Calculated properties

cubic SnBaO$_{3}$ by rigid-ion Morse (force field) -> atomic volume 14.0 Å3/atom; vs measured: volume 13.87 Å³/atom (diffraction)
ZrAuLi2 [Pmm2] by DFT (r2SCAN) -> atomic volume 18.3 Å3/atom
NbMoW10 [P-1] by DFT (r2SCAN) -> atomic volume 16.0 Å3/atom
Zr3NbN4 [Pm-3m] by DFT (PBEsol) -> atomic volume 11.5 Å3/atom
PbSn4SeTe4 [I4mm], +2% biaxial strain in the (100) plane by DFT (LDA) -> atomic volume 30.9 Å3/atom
Ag$_{4}$TiSc$_{5}$In$_{2}$ [I4/mmm, no. 139] by SevenNet-0 (machine-learned potential) (remark: doubtful: it relaxed to a cell whose proportions differ from the given one's by over 8%) -> atomic volume 20.8 Å3/atom
InGeTe$_{2}$ [R$\bar{3}$m, no. 166], ε_[1$\bar{1}$00] = -0.5%, uniaxial by DFT (LDA) -> atomic volume 27.0 Å3/atom
LaZr5Al4 [P4/mmm] by DFT (r2SCAN) -> atomic volume 20.9 Å3/atom
Sn$_{2}$YAg [P4/mmm, no. 123] by PET-MAD-S 1.6 (machine-learned potential) -> atomic volume 23.4 Å3/atom
NaTlIn2Cl4 [P2/m] by DFT (r2SCAN) -> atomic volume 30.3 Å3/atom
C [R$\bar{3}$m, no. 166] by DFT (LDA) -> atomic volume 8.9 Å3/atom; vs measured: C (Fd-3m): volume 5.67 Å³/atom (293 K, diffraction)
AgYOSe [P4/nmm, no. 129] by hybrid DFT (HSE06) -> atomic volume 18.3 Å3/atom
GePTe$_{3}$ [R$\bar{3}$, no. 148], +1.5% (0001) biaxial strain by DFT (LDA) -> atomic volume 27.9 Å3/atom
Ba2STe [R3m] by hybrid DFT (HSE06) -> atomic volume 50.5 Å3/atom
Rb$_{5}$Cs$_{3}$Se$_{4}$ [Pm, no. 6] by HISS+SOC -> atomic volume 41.7 Å3/atom
Ag2Cu [I4/mcm] by hybrid DFT (HSE06) -> atomic volume 16.3 Å3/atom